With HSE06, we obtain for KAgO2 (No. 63) a HSE06 bulk modulus of 34 GPa, a HSE06 shear modulus G of 16 GPa and a Young's modulus calculated with HSE06 of 43 GPa.

With HSE06, we obtain for lanthanum oxytelluride (No. 139) a HSE06 bulk modulus of 72 GPa, a HSE06 shear modulus G of 36 GPa and a Young's modulus calculated with HSE06 of 93 GPa.

With HSE06, we obtain for sodium tetrafluoroaurate (No. 140) a HSE06 bulk modulus of 31 GPa, a HSE06 shear modulus G of 15 GPa and a Young's modulus calculated with HSE06 of 39 GPa.

Calculations on O3-type sodium cobalt oxide with HSE06 yield a HSE06 bulk modulus of 161 GPa, a HSE06 shear modulus G of 107 GPa and a Young's modulus calculated with HSE06 of 262 GPa.

With HSE06, we obtain for tetragonal CsN3 (I4/mcm) a HSE06 bulk modulus of 15 GPa, a HSE06 shear modulus G of 7 GPa and a Young's modulus calculated with HSE06 of 18 GPa. Experimentally, CsN3 (I4/mcm) has a bulk modulus of 18 GPa (powder, 295 K, synchrotron XRD in a diamond anvil cell).

With HSE06, we obtain for GaAlO3 (No. 148) a HSE06 bulk modulus of 246 GPa, a HSE06 shear modulus G of 126 GPa and a Young's modulus calculated with HSE06 of 324 GPa.